{"compound": "K4BiSbO5", "space_group": "Amm2", "method": "PBEsol+D3", "heat of formation [eV per atom]": -1.40}
{"compound": "RbLaIrO4", "space_group": "I4mm", "method": "DFT (PBE)", "heat of formation [eV per atom]": -1.71}
{"compound": "Ba2Zn3As2O2", "space_group": "I4/mmm, tetragonal", "method": "SevenNet-0 (machine-learned potential)", "heat of formation [eV per atom]": -1.30}
{"compound": "A-site-ordered perovskite BaLaCo2O6", "space_group": "P4/mmm", "method": "AM05", "remark": "doubtful: it includes the strain energy of another functional's geometry", "heat of formation [eV per atom]": -2.04}
{"compound": "BaTaSbO6", "space_group": "F-43m, cubic", "method": "DFT (PBEsol)", "heat of formation [eV per atom]": -2.45}
{"compound": "Rb2TaCl6", "space_group": "Fm-3m, cubic", "method": "DFT (PBE)", "heat of formation [eV per atom]": -1.67, "lab value": "Rb2TaCl6 (phase not stated): formation enthalpy -1669 kJ/mol (single crystal, 298 K)"}
{"compound": "TaV4Si3", "space_group": "I4/mcm, tetragonal", "method": "rev-vdW-DF2", "heat of formation [eV per atom]": -0.44}
{"compound": "K2NiF4-type La2CoO4", "system": "ferromagnetic order", "method": "DFT (PBE)", "heat of formation [eV per atom]": -2.64}
{"compound": "K2Co3PdO6", "space_group": "C2/m, monoclinic", "method": "PBE+U", "heat of formation [eV per atom]": -1.31}
{"compound": "Al5InN6", "space_group": "C2/m, monoclinic", "method": "DFT (PBEsol)", "heat of formation [eV per atom]": -1.04}
{"compound": "PrFeO3", "space_group": "Pnma", "method": "PBE+U", "heat of formation [eV per atom]": -2.81, "lab value": "formation enthalpy -1365 kJ/mol, or -2.829 eV/atom (compiled experimental thermochemistry)"}
{"compound": "Ge2ZrTiO6", "space_group": "P4/mmm, tetragonal", "method": "DFT (PBEsol)", "heat of formation [eV per atom]": -2.09}